DFT results

PBE gives monoclinic NiTi (biaxially strained by -4.5% in the (010) plane) a lattice constant a of 2.795 Å, a cell length b of 4.224 Å, a unit cell dimension c of 4.702 Å, a ρ_calc of 6.670 g/cm^3, an average nearest-neighbour interatomic distance of 2.426 Å and a minimum first-shell distance around Ni of 2.426 Å. In experiments on NiTi (P21/m), a = 2.904, b = 4.121, c = 4.649 Å (powder, X-ray diffraction, on the paper's own axes). In experiments on unstrained NiTi (low-temperature phase, P21/m), the density is 6.45 g/cm³ (Nitinol, near-equiatomic).
MACE-MPA-0 (machine-learned potential) gives B2 TaW a polycrystalline longitudinal elastic wave velocity v_l of 4.869 km s⁻¹, an isotropic aggregate V_S of 2.308 km s⁻¹ and a θ_D from elastic constants of 300.2 K.
PBE predicts that TiGeSi2N4O2 [P1, triclinic] has a calculated smallest valence-to-conduction band gap at the same k-point of 2.659 eV.
PBEsol predicts that LuFe2B2C [I4/mmm, tetragonal] has a magnetic moment of 0.51 μB per atom.
PBE gives Sc2AlN3 [P-3m1, trigonal] a hole conductivity effective mass (directional harmonic mean) of 0.444 mₑ.
MACE-MPA-0 (machine-learned potential) predicts that tetragonal WO3 [P4/ncc] (+1.2% biaxial strain in the (001) plane) (remark: doubtful) has a strain-induced change in total energy of 3.226 meV atom⁻¹ and an average in-plane stress (tensile positive) of 3.951 GPa.
PBEsol predicts that ZrTi2Si3O12 [P1, triclinic] has a lattice constant a of 5.425 Å, a cell length b of 5.864 Å, a unit cell dimension c of 9.277 Å, a ρ_calc of 2.610 g/cm^3 and an average nearest-neighbour interatomic distance of 1.683 Å.
PBEsol predicts that SrZn4S5 [R-3m, rhombohedral] (remark: doubtful) has a hole conductivity effective mass (directional harmonic mean) of 0.526 mₑ.
PBEsol gives Nb5As6 [P6_3/mcm, hexagonal] a formation enthalpy of -0.42 eV atom⁻¹.
HSE06 gives copper silver sulfide [Cmcm, orthorhombic] (biaxially strained by +3% in the (001) plane) a calculated smallest valence-to-conduction band gap at the same k-point of 1.210 eV. In experiments on unstrained AgCuS (room-temperature orthorhombic (beta), Cmc21), the band gap is 0.9 eV (optical diffuse reflectance).
SevenNet-l3i5 (machine-learned potential) predicts that MnFe2Pt4Ni5 [Pmmm, orthorhombic] (+2% [100] uniaxial strain) has a V/N of 13.0 Å³/atom.
PBEsol predicts that Ruddlesden-Popper Sr2SnO4 [I4/mmm] (+1% biaxial strain in the (001) plane, other dimensions held) has an electron effective mass m* of 0.35 mₑ.